Computed values

Task: estimate the LDA result for NaKTeBr₆ (P312) (under uniaxial strain of -0.5% in the [11-20] direction).
Answer: V/N 32.4 Å³ per atom

Q: What does PBEsol give for Hf₄C₃N (P4/mmm)?
A: The density of electronic states g(E) within roughly 0.2 eV on either side of the Fermi level is 0.185 states/eV per atom, the isotropic shear modulus μ (Hill approximation) is 201.2 GPa, the VRH Young's modulus is 479.0 GPa, the stiffness matrix element C11 is 516.6 GPa, the stiffness matrix element C12 is 148.8 GPa and the stiffness matrix element C13 is 110.1 GPa.

Task: estimate the HSE06 result for SnInNi (Ima2) (remark: doubtful: the cell and its end members may not have kept one structure).
Answer: NiIn₂–NiSn₂ mixing energy (I4/mcm endmembers as reference) -19.95 meV atom⁻¹

Task: estimate the SevenNet-l3i5 (machine-learned potential) result for SnGeSi (P3m1) (+2% (0001) biaxial strain).
Answer: elastic strain energy 6.328 meV atom⁻¹ and average in-plane stress (tensile positive) 1.880 GPa

Task: estimate the PET-OMAD-S (machine-learned potential) result for AuSr₂Sb (P4/mmm).
Answer: lowest zone-center optical phonon frequency (negative if imaginary) 31.32 cm-1

Q: What does WC give for Mn₃V (Pm-3m)?
A: The ΔEf is 0.06 eV/atom.

Task: estimate the PBEsol result for GaAgPdBa (R3m).
Answer: ΔEf -0.46 eV/atom

Task: estimate the PBEsol result for MoWLu₂ (P4mm) (constrained to the Sc₂WMo lattice).
Answer: density of electronic states g(E) within roughly 0.2 eV on either side of the Fermi level 0.742 states/eV per atom, mean Fermi speed 3.939 10⁵ m/s, unscreened plasma energy averaged over polarisation directions 4.437 eV, basal-plane Drude plasma energy ħω_p 4.725 eV, unscreened plasma frequency along c 3.796 eV and orientation-averaged ρλ product 11.82 10⁻¹⁶ Ω m²

Task: estimate the HSE03 result for hexagonal ZrO (P-62m).
Answer: V/N 12.7 Å³ per atom
Measurements on ZrO (Fm-3m) find a volume of 12.33 Å³/atom (diffraction).

Task: estimate the HSE06 result for GaInZn₂Sr (I4mm) (remark: doubtful: it includes the strain energy of another functional's geometry).
Answer: ΔEf -0.32 eV/atom

Task: estimate the MACE-MPA-0 (machine-learned potential) result for HgZn₃Mg₄As₄ (P1) (remark: doubtful: it relaxed to a cell whose proportions differ from the given one's by over 8%).
Answer: lowest zone-center optical phonon frequency (negative if imaginary) 35.62 cm-1

Q: What does HSE06+D3 give for PtS₂Cl₂ (C2/m) (under uniaxial strain of +2.4% in the [010] direction) (remark: without LO-TO splitting)?
A: The maximum zone-center phonon frequency (no LO-TO splitting) is 491 cm-1.

Q: What does r2SCAN+rVV10 give for SiCO₂Cl (C2/m) (remark: doubtful)?
A: The directionally averaged hole effective mass (harmonic mean) is 1.919 m_0.

Task: estimate the r2SCAN+D3(BJ)-ATM result for La₃Cs₃Te₅S (Cm) (remark: doubtful: it includes the strain energy of another functional's geometry).
Answer: ΔEf -1.82 eV/atom

Task: estimate the DD-r2SCANH result for GeSi2N4 (Fd-3m) (at 2.5 GPa).
Answer: calculated minimum direct energy gap 5.292 eV

Q: What does r²SCAN give for AlRhCa (P-62m)?
A: The bulk resistivity at room temperature is 27.9 micro-ohm cm.

Task: estimate the HISS result for KCsH₂S₂ (Pm).
Answer: calculated bandgap energy 4.60 eV

Q: What does LDA give for BiNbO4 (I41/amd) (remark: doubtful: it includes the strain energy of another functional's geometry)?
A: The ΔEf is -2.34 eV/atom.

Task: estimate the PBEsol result for AlN (F-43m) (external pressure of 1.5 GPa).
Answer: orientation-averaged phonon thermal conductivity at 300 K 296.5 W/m-K and lattice thermal conductivity (κxx + κyy + κzz)/3 at 300 K with one isotope per element 297.1 W/m-K
Experiment gives AlN (P63mc) at ambient pressure a thermal conductivity of 170 W/(m K) (packaging ceramic).

Task: estimate the GW (G0W0@HSE06) result for MgO (P3m1) (constrained to the ZnO lattice).
Answer: calculated bandgap energy 6.80 eV
Experimentally, unstrained MgO (Fm-3m) has a band gap of 7.6 eV.

Q: What does rVV10+SOC give for Re₄S₅Se₃ (P3m1) (constrained to the W₄S₅Se₃ lattice) (remark: doubtful)?
A: The density of electronic states g(E) within roughly 0.4 eV on either side of the Fermi level is 0.870 states/eV per atom, the maximum atom-resolved spin moment is 0.071 μB and the highest atom-resolved orbital moment mL in absolute value is 0.015 μB.

Q: What does PBEsol give for Zn₄CdS₅ (R3m)?
A: The bulk modulus is 74 GPa.

Task: estimate the r²SCAN result for AlYLaCd (F-43m).
Answer: V/N 27.1 Å³ per atom

Q: What does PBEsol give for Ag₂Hf (P6/mmm)?
A: The density of electronic states g(E) within roughly 0.2 eV on either side of the Fermi level is 0.592 states/eV per atom, the mean Fermi speed is 5.332 10⁵ m/s, the isotropic shear modulus μ (Hill approximation) is 49.20 GPa, the VRH Young's modulus is 131.3 GPa, the stiffness matrix element C11 is 226.6 GPa and the stiffness matrix element C12 is 114.3 GPa.